Simulation summary

| compound | symmetry | system | experiment | functional | remark | result |
|---|---|---|---|---|---|---|
| cubic antiperovskite Mg3NSb | - | under an applied pressure of 5 GPa | - | DFT (r2SCAN) | - | volume per atom 15.5 Å³ per atom |
| Al4InN5 | R-3m | - | - | PET-OMat-S+D3(BJ) (machine-learned potential) | - | bulk modulus 261 GPa |
| eta-Ti3N2 | - | under an applied pressure of 5 GPa | - | GFN1-xTB (tight binding) | without LO-TO splitting | highest-frequency Γ mode without LO–TO splitting 431 cm-1 |
| GaCoLa2 | R3m | - | - | AM05 | - | average band velocity magnitude at E_F 1.958 10⁵ m/s |
| CdYZn4 | P6/mmm | - | - | hybrid DFT (HSE06) | - | electronic density of states near the Fermi level (within about 0.2 eV) 0.358 states/eV per atom |
| ZnPd3 | Pm-3m | (001) biaxial strain, ε_∥ = +1.5%, ε_⊥ = 0 | - | PET-OMAD-S (machine-learned potential) | without LO-TO splitting | highest-frequency Γ mode without LO–TO splitting 212 cm-1 |
| alpha-quartz SiO2 | P3221 | - | band gap 9.0 eV (quartz, approximate) | M06-HF | - | calculated band gap 14.47 eV |
| SnZrHfS6 | P312 | - | - | rVV10 | - | lowest optical phonon frequency at Γ (imaginary shown as negative) 36.58 cm-1 |
| tetragonal InTlTe2 | - | under an applied pressure of 3 GPa | - | DFT (PBEsol) | without LO-TO splitting | highest-frequency Γ mode without LO–TO splitting 191 cm-1 |
| Ag3PS4 | P-43m | - | Ag3PS4 (Pmn21): volume 21.32 Å³/atom (diffraction) | PET-OMAD-S (machine-learned potential) | - | volume per atom 20.9 Å³ per atom |
| Sr2ZrTiO6 | Pm | - | - | r²SCAN+rVV10 | - | volume per atom 17.3 Å³ per atom |
| HgLi2SiSe4 | I-4 | - | - | DFT (r2SCAN) | - | volume per atom 24.4 Å³ per atom |
| W3Zn | Pm-3n | - | - | DFT (PBEsol) | - | volume per atom 15.0 Å³ per atom |
| AlN | F-43m | -1% strain applied along the [110] axis | unstrained AlN (P63mc): volume 10.43 Å³/atom (diffraction) | DFT (PBEsol) | - | volume per atom 10.4 Å³ per atom |
| Cd2AgCuBa2S5 | Cm | +0.75% equibiaxial strain in (001) | - | hybrid DFT (HSE06) | - | calculated minimum vertical band gap 2.003 eV; energy relative to the unstrained structure 0.734 meV atom⁻¹; avg. in-plane stress (+ = tension) 0.649 GPa |
| C2H3AgClN | P2_1/m | under an applied pressure of 3 GPa | - | rVV10 | without LO-TO splitting | highest-frequency Γ mode without LO–TO splitting 3038 cm-1 |